DFT results

| crystal | symmetry | system | theory | cell volume per atom [Å^3/atom] | measured |
|---|---|---|---|---|---|
| lithium rhodium aluminum silicide Li$_5$Rh$_2$AlSi$_2$ | R3m | - | r²SCAN | 13.2 | - |
| RbY(TeO$_3$)$_2$ | Pnma | - | r²SCAN | 18.2 | volume 17.90 Å³/atom (298 K, diffraction) |
| NiSi4 | R-3m | - | r²SCAN | 16.6 | - |
| Nb8MoC8 | P-31m | - | GGA-PBEsol | 11.5 | - |
| lanthanum bismuth aluminum oxide LaBiAl$_2$O$_6$ | R3 | - | HSE | 10.9 | - |
| sodium lithium molybdenum oxide NaLiMoO$_4$ | Imma | - | GGA-PBEsol | 12.1 | - |
| IrNbO2Cl4 | Cm | - | r²SCAN+rVV10 | 19.1 | - |
| HgVO3 | C2/m | - | r²SCAN+rVV10 | 15.1 | - |
| Na$_2$RuONBr$_5$ | Pmn2$_1$ | - | r²SCAN+rVV10 | 25.6 | - |
| AcNiGe$_2$Si | I4mm | - | r²SCAN | 19.1 | - |
| titanium ruthenium antimonide Ti$_4$Ru$_5$Sb$_2$ | P$\bar{3}$m1 | - | r²SCAN | 16.0 | - |
| ThAu | Cmcm | - | r²SCAN | 26.4 | - |
| intermetallic Ni$_2$ZrAl | P6$_3$/mmc | non-spin-polarized | r²SCAN | 14.5 | - |
| Rb$_3$H$_2$(OH) | Pm | - | r²SCAN+rVV10 | 21.1 | - |
| bismuth tantalum oxide Bi$_7$Ta$_3$O$_{18}$ | C2/m | - | r²SCAN | 14.6 | volume 14.47 Å³/atom (293 K, diffraction) |
| Ga$_4$Ge$_3$O$_{12}$ | C2/m | - | r²SCAN | 10.2 | - |
| intermetallic Cs$_2$AuSn$_2$ | C2/c | - | r²SCAN | 39.2 | - |
| gallium bromide GaBr$_2$ | Pnna | - | r²SCAN+rVV10 | 30.6 | - |
| Cs2OsONI5 | I4mm | - | r²SCAN+rVV10 | 36.4 | - |
| Ti$_2$CP | P6$_3$/mmc | - | GGA-PBEsol | 12.2 | - |
| SnSiO4 | I41/amd | - | HSE | 10.5 | - |
| intermetallic YbPb$_2$ | Cmmm | - | r²SCAN | 28.7 | - |
| lithium silicide LiSi$_8$ | I$\bar{4}$2m | - | r²SCAN | 18.3 | - |
| potassium copper gallium phosphide K$_2$CuGaP$_2$ | Pmmn | - | r²SCAN+rVV10 | 23.2 | - |
| rubidium lithium scandium chloride Rb$_2$LiScCl$_6$ | Fm$\bar{3}$m | - | r²SCAN+rVV10 | 25.0 | - |
| strontium palladium arsenide SrPd$_2$As$_2$ | P4/mmm | - | r²SCAN+rVV10 | 19.9 | - |
| NaBa$_3$SbO$_6$ | R$\bar{3}$c | - | r²SCAN | 16.6 | - |
| intermetallic NaTiNi$_2$ | Fm$\bar{3}$m | - | r²SCAN | 13.8 | - |
| cesium calcium antimonide CsCaSb | P4/nmm | - | r²SCAN+rVV10 | 42.6 | - |
| NaPdAg6 | Fm-3m | - | GGA-PBE | 17.9 | - |
| Hg(NH2)Br | Pmma | - | vdW-DF3-opt2 | 16.5 | - |
| calcium rhenium oxide CaRe$_2$O$_8$ | P$\bar{3}$m1 | - | r²SCAN | 18.7 | - |